First-principles data

PBEsol predicts that indium aluminum gallium oxide (In$_{2}$AlGaO$_{6}$) (Cm, #8) (-1.6% (001) biaxial strain) has a mean atomic volume of 11 A^3/atom. PBEsol predicts that 4H-SiC has a mean atomic volume of 10 A^3/atom. Experimentally, SiC (R3m) has a volume of 10.33 Å³/atom (diffraction). PET-OMAD-S+D3(BJ) (machine-learned potential) gives Ga$_{3}$AlP$_{3}$As (Amm2, #38) (+2.4% strain applied along the [100] axis) a mean atomic volume of 20 A^3/atom. PET-OMat-S+D3(BJ) (machine-learned potential) gives InAlSe3 (R-3c) (at 8 GPa) a mean atomic volume of 20 A^3/atom. PET-MAD-S 1.6 (machine-learned potential) gives NbSiC$_{2}$ (P6$_{3}$mc, #186) a mean atomic volume of 12 A^3/atom. PET-MAD-S 1.6 (machine-learned potential) gives In$_{3}$AlP$_{2}$As$_{2}$ (R3m, #160) (-0.75% strain applied along the [1-100] axis) a mean atomic volume of 26 A^3/atom. PBEsol predicts that KLiBi2O6 (R32) has a mean atomic volume of 14 A^3/atom. PBEsol predicts that Cu$_{2}$Ti$_{3}$TeP$_{6}$O$_{24}$ (R3, #146) (+1.5% (0001) biaxial strain) has a mean atomic volume of 13 A^3/atom. PET-OMAD-S (machine-learned potential) predicts that hafnium tungsten silicide (HfW$_{2}$Si$_{6}$) (C222, #21) has a mean atomic volume of 14 A^3/atom. PBE predicts that the Cu-Cd compound Cu$_{2}$Cd$_{5}$ (P6$_{3}$/mmc, #194) (+0.75% strain applied along the [0001] axis) has a mean atomic volume of 19 A^3/atom. PBEsol predicts that Ag9InSnBi (Amm2) (-0.75% uniaxial strain along [100]) has a mean atomic volume of 19 A^3/atom. PET-OMAD-S (machine-learned potential) predicts that TiMoCN (P3m1, #156) (-1.2% (10-10) biaxial strain) has a mean atomic volume of 10 A^3/atom.